Simulation summary

1. BaPt2Zn4, (100)-oriented film, about 8 Å thick (on the ordered crystal's own axes), with Ga for the outermost Zn: GAM electronic DOS in a window of about ±0.2 eV centered on the Fermi energy 0.386 states/eV per atom
2. La3Pd2Si2N3(100) (space group #139), 5.8 Å film: HSE electronic DOS in a window of about ±0.2 eV centered on the Fermi energy 0.308 states/eV per atom
3. ErCo2Si2(100) (space group #139), 3.8 Å film: GGA-PBEsol electronic DOS in a window of about ±0.2 eV centered on the Fermi energy 2.142 states/eV per atom, spin polarisation near the Fermi level -62.28 %, largest local magnetic moment (spin contribution) 2.478 μB
4. Fe3RhCo2(110) (space group #123), 8.1 Å film: GGA-PBEsol electronic DOS in a window of about ±0.2 eV centered on the Fermi energy 0.708 states/eV per atom, spin polarisation near the Fermi level -55.97 %, largest local magnetic moment (spin contribution) 3.063 μB
5. YCu2Si2, (100)-oriented film, about 8 Å thick, with Ag for the outermost Cu: HISS electronic DOS in a window of about ±0.2 eV centered on the Fermi energy 0.292 states/eV per atom
6. HfNiSi2(100) (space group #129), 7.3 Å film: r2SCAN+rVV10 electronic DOS in a window of about ±0.2 eV centered on the Fermi energy 0.519 states/eV per atom
7. USbTe (space group #129): GGA-PBEsol electronic DOS in a window of about ±0.2 eV centered on the Fermi energy 2.431 states/eV per atom, spin polarisation near the Fermi level 88.63 %, largest local magnetic moment (spin contribution) 2.294 μB; vs measured: ordered moment 1.93 μB (tetragonal P4/nmm, single crystal, for U, magnetization)
8. Ta5RhPt4 (space group P4/mmm): GGA-PBEsol electronic DOS in a window of about ±0.2 eV centered on the Fermi energy 0.631 states/eV per atom
9. CoPtNi2(100) (space group #139), 5.4 Å film: r²SCAN (remark: doubtful) electronic DOS in a window of about ±0.2 eV centered on the Fermi energy 1.091 states/eV per atom
10. Ba2RhNi2 (space group #166): HISS electronic DOS in a window of about ±0.2 eV centered on the Fermi energy 0.458 states/eV per atom
11. Y4BiTe3(100) (space group #139), 9.2 Å film: GGA-PBEsol (remark: doubtful) electronic DOS in a window of about ±0.2 eV centered on the Fermi energy 0.468 states/eV per atom
12. TiPd2Sn (space group I4/mmm), (100) surface, 4.3 Å film: r²SCAN electronic DOS in a window of about ±0.2 eV centered on the Fermi energy 0.777 states/eV per atom
13. Ti2MoAu(110) (space group #123), 9.1 Å film: GGA-PBEsol electronic DOS in a window of about ±0.2 eV centered on the Fermi energy 0.890 states/eV per atom
14. Cr3B2(101) (space group #127), 5.1 Å film: DFT-LDA electronic DOS in a window of about ±0.2 eV centered on the Fermi energy 0.904 states/eV per atom, spin polarisation near the Fermi level 5.44 %, largest local magnetic moment (spin contribution) 0.633 μB
15. SrAu5Ga(100) (space group #119), 7.1 Å film: TASK electronic DOS in a window of about ±0.2 eV centered on the Fermi energy 0.259 states/eV per atom
16. CaIr2GaSi, (100)-oriented film, about 8 Å thick (on the ordered crystal's own axes): GGA-PBEsol electronic DOS in a window of about ±0.2 eV centered on the Fermi energy 0.445 states/eV per atom
17. Sr6Pt2Au (space group P-31m): SOGGA electronic DOS in a window of about ±0.2 eV centered on the Fermi energy 0.503 states/eV per atom
18. Fe3Ir, (100) film, about 8 Å thick ({0001} on the underlying hexagonal axes), with Mn for the outermost Fe: HISS electronic DOS in a window of about ±0.2 eV centered on the Fermi energy 0.280 states/eV per atom, spin polarisation near the Fermi level -25.80 %, largest local magnetic moment (spin contribution) 4.148 μB
19. Pd5Sn (space group Cmmm): HISS electronic DOS in a window of about ±0.2 eV centered on the Fermi energy 0.266 states/eV per atom
20. SrNbIr(100) (space group #129), 11.3 Å film: r²SCAN electronic DOS in a window of about ±0.2 eV centered on the Fermi energy 0.994 states/eV per atom
21. Pd4Cu3Sn2(100) (space group #12), 8.0 Å film: r2SCAN+SOC (remark: doubtful) electronic DOS in a window of about ±0.2 eV centered on the Fermi energy 0.360 states/eV per atom
22. MgTaGe, (001)-oriented film, about 14 Å thick (on the ordered crystal's own axes), with Al for the outermost Mg: HSE electronic DOS in a window of about ±0.2 eV centered on the Fermi energy 0.368 states/eV per atom
23. Rh3Ga (space group #221): GGA-PBEsol electronic DOS in a window of about ±0.2 eV centered on the Fermi energy 1.136 states/eV per atom, average v_F 2.972 10⁵ m/s, shear modulus (VRH average) 61.23 GPa, VRH Young's modulus 169.6 GPa, elastic stiffness c11 276.4 GPa, elastic stiffness c12 231.0 GPa
24. Au5Ag2(110) (space group #15), 9.3 Å film: BLYP electronic DOS in a window of about ±0.2 eV centered on the Fermi energy 0.278 states/eV per atom